Simulation summary

scandium tantalate (Pmn2₁) by DFT (PBEsol) => arithmetic mean of the Voigt and Reuss shear moduli 24.82 GPa, isotropic Young's modulus in the Voigt–Reuss–Hill (VRH) scheme 69.33 GPa, ν_H 0.397, isotropic aggregate V_P 5.912 km s⁻¹, polycrystalline shear wave velocity 2.446 km s⁻¹
W₆Ag (Fmmm), +1.6% (100) biaxial strain by GFN1-xTB (tight binding) => strain energy 7.027 meV/atom, average of the two in-plane principal stresses (tension taken as positive) 3.848 GPa
LaYAl₂O₆ (R32), [0001] axis strained by +1%, remaining dimensions unchanged by TPSS => computed minimum direct band gap 4.756 eV
K2CaC2O6 (R-3m) by r2SCAN meta-GGA => unit-cell parameter a 5.396 Å, cell parameter along the c axis 17.97 Å, mass density 2.620 g/cm3, avg. NN distance r_NN 1.666 Å, d_min(K–first shell) 2.828 Å, largest K–ligand distance in the first coordination shell 2.945 Å; vs lab value: a = 5.38, c = 18.12 Å (X-ray diffraction), density = 2.61 g/cm³ (buetschliite)
Li₂Ca₂Mg₂O₅ (P3̄m1) by PET-MAD-S 1.6 (machine-learned potential) => volume 10.5 A^3/atom
B2 ruthenium aluminide, -1.5% (111) biaxial strain by AM05 => DOS near E_F (about ±0.2 eV) 0.751 states/eV per atom, average band velocity magnitude at E_F 5.804 10⁵ m/s, strain energy 8.528 meV/atom, average of the two in-plane principal stresses (tension taken as positive) -7.209 GPa
tin(IV) sulfide, nanosheet, in the unit cell of WS₂ by DFT (PBE) => DOS near E_F (about ±0.2 eV) 0.530 states/eV per atom
CaAl₂HfO₆ (P4/mmm) by r2SCAN meta-GGA => electron effective mass m* 0.60 m₀
AuHgPb₈ (C222), -3% (010) biaxial strain by DFT (PBE) => largest Hg–ligand distance in the first coordination shell 3.178 Å, out-of-plane strain normal to (010) 3.791 %
tantalum diselenide, nanosheet, +2% in-plane uniaxial strain perpendicular to the shortest lattice vector, other dimensions fixed by DFT (PBEsol) (remark: without LO-TO splitting) => highest phonon wavenumber at q = 0 (without LO–TO splitting) 254 1/cm
AlCoPtNi (Pmmm) by DFT (PBEsol) => volume 12.2 A^3/atom
Fe3Sb (Pm-3m) by DFT (PBE) => incompressibility 119 GPa
YAl4BN6 (P3m1), at 3 GPa by DFT (PBE) => volumetric strain -1.663 %
Os2CdZn4Ga (R-3m), at 16 GPa by DFT (PBE) => volume 13.7 A^3/atom
Zr3S2Se4 (P-3m1), on the lattice of Sn3S2Se4 by rev-vdW-DF2 => m_h* (harmonic average over directions) 0.270 m₀
bismuth scandate (P4mm), external pressure of 16 GPa by DFT (PBEsol) (remark: without LO-TO splitting) => highest phonon wavenumber at q = 0 (without LO–TO splitting) 736 1/cm
PdNi3Si4 (Pm) by PET-OMat-S (machine-learned potential) (remark: without LO-TO splitting) => highest phonon wavenumber at q = 0 (without LO–TO splitting) 404 1/cm
PrFe₂GaSn (I4mm) by DFT-LDA => mass density 8.200 g/cm3, avg. NN distance r_NN 2.538 Å, unit-cell parameter a 3.994 Å, cell parameter along the c axis 11.20 Å, average Sn-site bond length (4 nearest neighbors) 2.516 Å
BaSr₂Zr₃O₉ (P4/mmm) by HSE06@PBE => computed minimum direct band gap 5.473 eV
monoclinic barium bismuthate (C2/m), under uniaxial strain of +1% in the [010] direction by r2SCAN meta-GGA => largest Bi–ligand distance in the first coordination shell 2.303 Å, ⟨ε_⊥⟩ -0.264 %
wurtzite magnesia by DFT (PBEsol) => total energy with respect to the NaCl-type structure 114.9 meV/atom
LiPtF₆ (R3̄) by DFT (PBEsol) => enthalpy of formation -1.72 eV atom⁻¹
CdZnS₂ (R3m) by WC => computed band gap E_g 1.41 eV
ZnCo₂Te₄ (Fd3̄m) by DFT (PBEsol) (remark: doubtful: it includes the strain energy of another functional's geometry) => enthalpy of formation -0.20 eV atom⁻¹
Zr₃GeO₈ (Amm2) by rigid-ion Morse (force field) => lowest zone-center optical phonon frequency (negative if imaginary) -178.8 1/cm
YScInN₃ (P3m1) by r2SCAN+rVV10 => volume 12.8 A^3/atom
Ba₂TiZrO₆ (P4/mmm), [100] axis strained by +2%, remaining dimensions unchanged by LAK => computed band gap E_g 2.75 eV; vs lab value: unstrained Ba2TiZrO6 (alloy, Pm-3m): band gap = 3.3 eV (diffuse reflectance)
51R-silicon carbide, under uniaxial strain of -0.75% in the [0001] direction by MACE-MPA-0 (machine-learned potential) => volume 10.5 A^3/atom; vs lab value: unstrained SiC (51-layer polytype, R3m): volume = 10.34 Å³/atom (diffraction)
MnFeNi₂P₂ (Pmn2₁), under uniaxial strain of +1% in the [100] direction by DFT (PBE) => volume 11.2 A^3/atom
YGaSi (P6̄2m) by SevenNet-l3i5 (machine-learned potential) => incompressibility 70 GPa
Zn₂STe (P4̄m2), -2.25% biaxial strain parallel to (110), zero out-of-plane strain by DFT (PBE) (remark: without LO-TO splitting) => highest phonon wavenumber at q = 0 (without LO–TO splitting) 264 1/cm
GeBiSb₃Te₇ (P3m1), +3% (0001) biaxial strain by DFT-LDA (remark: doubtful: the gap is so narrow that the bands may be crossed or inverted) => computed minimum direct band gap 0.071 eV